DFT (r2SCAN) predicts that tetragonal Au12Zn3Sn (#123) has an electronic density of states near the Fermi level (within about 0.4 eV) of 0.314 states/eV per atom.
CAM-B3LYP+SOC predicts that TlLuTe2 (P63/mmc) has a computed lowest direct bandgap of 4.497 eV, a Hill-averaged shear modulus GH of 18.43 GPa, a Young's modulus (Voigt–Reuss–Hill average) of 46.48 GPa, an elastic stiffness coefficient c11 of 59.71 GPa, an elastic stiffness coefficient c12 of 19.23 GPa and an elastic stiffness coefficient c13 of 19.00 GPa.
DFT (PBEsol) gives Fe6PtNi (Fm-3m) (+2.25% biaxial strain in the (110) plane, other dimensions held) a largest local spin magnetic moment μ_spin of 2.704 μB, an E(ε) − E(0) of 12.11 meV per atom and a mean in-plane normal stress in the tension-positive convention of 8.081 GPa.
DFT (r2SCAN) gives monoclinic Sr2LaWO6 (#12) (biaxial ε∥ = +1%, (001) plane) a mean atomic volume of 15.2 A^3/atom.
SevenNet-l3i5 (machine-learned potential) gives Pb5Sn2Se2Te5 (R3m) (at 1 GPa) a mean atomic volume of 32.3 A^3/atom.
BEEF-vdW predicts that tetragonal CoPt2Cu (#123) has an elastic stiffness coefficient c12 of 89.21 GPa, an elastic stiffness coefficient c13 of 148.5 GPa, an elastic stiffness coefficient c33 of 232.7 GPa, an elastic stiffness coefficient c44 of 102.0 GPa, a largest local spin magnetic moment μ_spin of 2.010 μB and a Poisson's ratio (Voigt–Reuss–Hill average) of 0.307.
As measured, BaAlGe (P-6m2) has a = 4.351, c = 5.14 Å (experimental lattice constant quoted from Evans et al.). DFT (PBEsol) predicts that BaAlGe (P-6m2) has a lattice parameter along the a axis of 4.333 Å, a unit-cell parameter c of 5.071 Å, a crystal density of 4.772 g/cm³ and an average nearest-neighbor distance of 2.855 Å.
GFN1-xTB (tight binding) predicts that SiC (P-3m1) has a minimum optical phonon frequency ω_min at the Γ point (imaginary modes negative) of 160.5 cm⁻¹.